formula & symmetry & case & method & remark & result & experiment \\
\hline
ordered Ga$_{0.5}$Al$_{0.5}$P$_{0.25}$As$_{0.75}$ & R3m, no. 160 & (11$\bar{2}$0) surface plane, film 7.9 angstroms in thickness & DFT-LDA & - & electron affinity χ 4.42 eV & - \\
ScBi$_2$FeO$_6$ & R3, no. 146 & - & PBE0 & not the ground state & computed maximum bandgap in the neighbourhood of the Fermi energy 4.091 eV; computed HOMO-LUMO energy gap ΔE$_{HL}$ 4.091 eV; maximum local spin moment 4.196 Bohr magnetons & - \\
4H-Ge & P63/mmc & (0001) surface, 13.1 Å film, hydrogen-capped & GGA-PBEsol & - & centre-to-centre vertical distance between the film's highest and lowest atoms other than hydrogen 10.58 Å; d$_{min}$ (non-H atoms only) 2.447 Å & - \\
ordered CdS$_{0.25}$Se$_{0.75}$ & Cm, no. 8 & (010) surface plane, film 10.6 angstroms in thickness & revPBE+D3(BJ) & - & computed direct gap E$_g$,dir 1.656 eV & - \\
Ag & - & (0001) film, about 12 Å thick, with Cu for the outermost Ag & GGA-PBEsol & - & DOS within ~0.2 eV of E$_F$ 0.334 states/eV per atom & - \\
Ge2SiC & Pmm2 & Al substituting for C, 1 in 8 & GGA-PBEsol & - & DOS within ~0.4 eV of E$_F$ 0.187 states/eV per atom & - \\
β-Si$_3$N$_4$ & - & substitutional antimony on the silicon site, 1 out of 12 & r²SCAN & doubtful: it includes the strain energy of another functional's geometry & substitution energy 7.41 eV & - \\
Cu$_3$TaSe$_4$ & P$\bar{4}$3m, no. 215 & - & PBE0 & - & computed band gap 3.33 eV & band gap = 2.43 eV (powder, optical absorption) \\
Na4SeS & P4/mmm & - & MACE-MPA-0+D3(BJ) (machine-learned potential) & - & energy relative to the composition-weighted average of Na$_2$S and Na$_2$Se in their Fm$\bar{3}$m forms 5.265 meV atom⁻¹ & - \\
rock-salt ScN & Fm-3m & (110) surface, 9.6 Å film & optB88-vdW & - & electron affinity χ 3.20 eV & - \\
Li & Fm-3m & (001) surface, 4.3 Å film & GGA-PBE & - & electron work function 3.31 eV & Li (phase not stated): work function = 2.9 eV (polycrystal, flagged as not well substantiated, field emission) \\
TiWSi4 & Amm2 & (010) surface, 8.4 Å film & r²SCAN & - & electron work function 4.67 eV & - \\
PbZnS$_2$ & P6$_3$mc, no. 186 & substitutional gallium on the lead site, 1 out of 8 & rev-vdW-DF2 & - & substitution energy 0.17 eV & - \\
SiO$_2$ & I4$_1$/amd, no. 141 & substitutional germanium on the silicon site, 1 out of 10 & PBE+D3 & doubtful: it includes the strain energy of another functional's geometry & substitution energy 3.49 eV & - \\
HfTiO4 & P21212 & (010) surface, 5.1 Å film & RPBE & - & ionization energy 6.60 eV & - \\
ordered Sb$_2$S$_{1.5}$Se$_{1.5}$ & Pmc2$_1$, no. 26 & 2D sheet, 1 ML & revPBE+D3 & doubtful & electron affinity χ 3.93 eV & - \\
Co3NiSi8 & Pmmm & Zn substituting for Co (site 2 of 2), 1 in 6 & DFT-LDA & - & DOS within ~0.4 eV of E$_F$ 0.189 states/eV per atom & - \\
WMoN & P2/m, no. 10 & - & r²SCAN & - & atomic volume 12.0 Å^3/atom & - \\
VSe$_2$ & - & substitutional arsenic on the selenium site in a sheet, doped with 7.14% arsenic & PW91 & doubtful & electron work function 5.27 eV & - \\
VFeBr$_6$ & R3, no. 146 & 2D sheet, 1 ML & rev-vdW-DF2 & not the ground state & ΔH$_f$ -0.83 eV atom⁻¹ & - \\
Au & Im-3m & (110) surface, 9.2 Å film & GGA-PBE & - & DOS within ~0.2 eV of E$_F$ 0.308 states/eV per atom & - \\
AgCu$_5$I$_6$ & Pm, no. 6 & - & GGA-PBE & - & Hill shear modulus 12.20 GPa; Hill-averaged Young's modulus 32.85 GPa & - \\
ZnTe & F-43m & (110) surface, 8.7 Å film & PBE+D3(BJ) & - & ionization energy 5.24 eV & ionisation energy = 5.76 eV ((110) face) \\
ordered Sn$_{0.5}$GeSi$_{1.5}$N$_4$ & Pm, no. 6 & neutral silicon vacancy (site 1 of 3), relative to the pure elements, supercell of 28 atoms & GGA-PBE & - & ΔE$_f$ 6.83 eV & - \\